First-principles data

r²SCAN run on Cu2GeSe2S [Imm2] finished: formation energy = -0.3 eV per atom
r²SCAN run on intermetallic Hf2Pd3Zn(0 0 1) [P4mm] finished: surface energy = 1.9 J/m²
perturbation theory (r2SCAN) run on HgZn3Se4 [Pmn21], temperature: 600, bands: hse06, carriers: holes, doping: 19 finished: electronic permittivity, as AMSET was given it = 7.2
r²SCAN run on iron germanide (FeGe2) [I4/mcm] finished: density = 7.77 g/cm³, energy above competing phases = 130 meV/atom, cohesive energy = 4.05 eV/atom, states at Fermi level = 0.15 per eV per atom; vs experimental value: density 7.7 g/cm³ (tetragonal)
r2SCAN+rVV10 run on calcium lanthanum antimonide (CaLa2Sb2) [I4/mmm] finished: formation energy = -1.1 eV per atom
HSE06 run on aluminum molybdenum oxide (AlMoO3) [P2_1/m], temperature: 300 finished: share of the heat-carrying phonons' scattering that is by four-phonon collisions at 300 K by the Boltzmann equation in HSE06 = 3.1 %, free path beyond which half of the heat is carried at 300 K by the Boltzmann equation in HSE06 = 52.1 nm
r2SCANh run on KSbO3 [R-3] (remark: without LO-TO splitting) finished: highest zone-center phonon = 673 cm⁻¹
r²SCAN run on intermetallic Fe2Co2Al(01-18) [R-3m] finished: work function = 4.4 eV
r2SCAN+U run on Mn3Cr(PO4)4 [Pm] finished: formation energy = -2.3 eV per atom
HSE06 run on CuInTeS [Cc], temperature: 300 finished: lattice thermal conductivity along c at 300 K by the Boltzmann equation in HSE06 = 6.01 W/(m K)
r²SCAN run on intermetallic Ca3Zn8Al3 [Immm] finished: formation energy = -0.3 eV per atom
r2SCAN+rVV10 run on barium aluminum arsenide (Ba3AlAs3) [Cmce] finished: magnetic moment = 0.0 μB per atom
r²SCAN run on copper germanide (Cu2Ge) [Pnma] finished: density = 8.36 g/cm³, energy above competing phases = 117 meV/atom, cohesive energy = 3.77 eV/atom, states at Fermi level = 0.29 per eV per atom
r²SCAN run on potassium beryllium oxide (K2BeO2) [P2_1/c] finished: electrons' distance to the next band at their edge = 2.26 eV, holes' least distance to the next band, among the states near their edge = 0.00 eV, hole mass in the lightest direction = 2.14 mₑ, distance from the holes' edge to the other spin's = 0.00 eV, holes' distance to the next band at their edge = 0.01 eV
r2SCAN+rVV10 run on titanium tin oxide (TiSn2O6) [P4_2/mnm] finished: shear modulus = 104 GPa, Young's modulus = 270 GPa
HSE06 run on ZrTe5 [Cmcm] finished: computed band gap = 0.0 eV; vs experimental value: band gap 0.04 eV (255 K, ARPES)
r²SCAN run on magnesium cobalt boride (Mg2Co5B4) [Pbam] finished: bulk modulus = 209 GPa
r²SCAN run on rhenium aluminum germanide (ReAlGe) [P4/nmm] finished: density = 11.04 g/cm³, energy above competing phases = 32 meV/atom, cohesive energy = 5.23 eV/atom
MPB, on r2SCAN with the gap of HSE06 run on indium gallium nitride (InGa2N3) [Cmc2_1] finished: least pitch of two waveguides at 1550 nm = 1786 nm
r2SCAN+DMFT at 600 K with no U on the anions run on strontium vanadium oxide (SrV3O7) [Pmmn] finished: photon energy at which an insulator's absorption reaches 5 per μm by DMFT = 2.0 eV, solar absorptance of a 200 nm film by DMFT = 37.8 %, absorption coefficient at 633 nm by DMFT = 4.8 per μm, reflectance at 633 nm by DMFT = 14 %, gap of the paramagnet in DMFT's optics = 1.4 eV
r²SCAN run on intermetallic Sc6Ru5Ag [Immm] finished: shear modulus = 57 GPa, Young's modulus = 151 GPa
r²SCAN run on Cu2HgGeTe4 [I-4] finished: transmittance of daylight through a film 200 nm thick = 0.00 %, plasmonic quality −ε1/ε2 at 555 nm = 0.00, reflectance at 555 nm = 39 %, contrast of the reflectance between polarisations at 555 nm = 1 points
AMSET without the carriers' screening of phonons (r2SCAN's bands fitted to HSE06's, with spin-orbit coupling) run on Cu2CdSiTe2S2 [C2] finished: mobility of holes at 600 K by AMSET = 49 cm²/(V s), peak power factor with holes at 600 K by AMSET = 16.8 μW/(cm K²), Seebeck coefficient with 10¹⁹ holes per cm³ at 600 K by AMSET = 331 μV/K, peak figure of merit with holes at 600 K for an assumed lattice = 0.49, mobility of holes at 600 K by AMSET along the second-best axis = 41 cm²/(V s), rate at which polar phonons scatter holes in the pure crystal at 600 K = 61.6 per ps
r²SCAN run on Zn4O3Se [I-42m] finished: formation energy = -1.3 eV per atom
Boltzmann equation in the hybrid HSE06 run on scandium gallium telluride (Sc2GaTe) [Cmcm] (remark: without scattering by electrons; metallic, and in good metals electrons carry most of the heat; the lattice part leaves out scattering by electrons, so may be too high) finished: ratio of the best direction's lattice thermal conductivity to the worst's at 300 K by the Boltzmann equation in HSE06 = 3.31, lattice thermal conductivity in its worst direction at 300 K by the Boltzmann equation in HSE06 = 2.97 W/(m K), mean lattice thermal conductivity at 300 K by the Boltzmann equation in HSE06 = 7.30 W/(m K)
r2SCAN+U run on cubic pyrochlore Y2Ge2O7 finished: electronic permittivity = 4.08, lowest optical vibration at Γ = 84 cm⁻¹, highest vibration at Γ, with the longitudinal shift = 753 cm⁻¹, largest principal refractive index = 2.02, mean frequency of the polar vibrations = 235 cm⁻¹
TASK run on CuAl3Sb2Te2 [P-4m2] finished: computed excess of the least direct gap over the band gap in TASK = 0.03 eV
r²SCAN run on sodium niobium oxide (Na3Nb12O31) [Pm] finished: magnetic moment = 0.0 μB per atom
the RPA on the spins' coupling (on r2SCAN+U's orbitals) run on molybdenum fluoride (MoF3) [R-3c] finished: lead of parallel spins by the RPA = -28 meV per magnetic atom, coupling across one anion by the RPA = -4.6 meV
r2SCAN's bands fitted to HSE06's (with spin-orbit coupling) run on silver zinc gallium telluride (AgZn2GaTe4) [I-42m] finished: band gap of the bands used, in HSE06 with spin-orbit coupling = 1.63 eV
r2SCAN+rVV10 run on Ba4SnSb [I41/amd] finished: least plasma energy over polarisations = 1.83 eV, ratio of the second-greatest to the greatest of the three principal plasma energies = 1, share of sunlight that a flat surface absorbs = 68 %, transmittance of daylight through a film 200 nm thick = 0.00 %, plasmonic quality −ε1/ε2 at 555 nm = 0.00, reflectance at 555 nm = 34 %
Boltzmann equation in PET-OMAD, on a structure that the potential relaxed and DFT didn't run on Ag2BeSiTe4 [I-4], temperature: 300 finished: share of the lattice thermal conductivity that is tunnelling between modes at 300 K by the Boltzmann equation in a learned potential = 4.72 %, share of the heat-carrying phonons' scattering that is by four-phonon collisions at 300 K by the Boltzmann equation in a learned potential = 23.0 %, free path beyond which half of the heat is carried at 300 K by the Boltzmann equation in a learned potential = 41.2 nm, lattice thermal conductivity along a at 300 K by the Boltzmann equation in a learned potential = 1.85 W/(m K), lattice thermal conductivity along b at 300 K by the Boltzmann equation in a learned potential = 1.85 W/(m K), lattice thermal conductivity along c at 300 K by the Boltzmann equation in a learned potential = 1.66 W/(m K)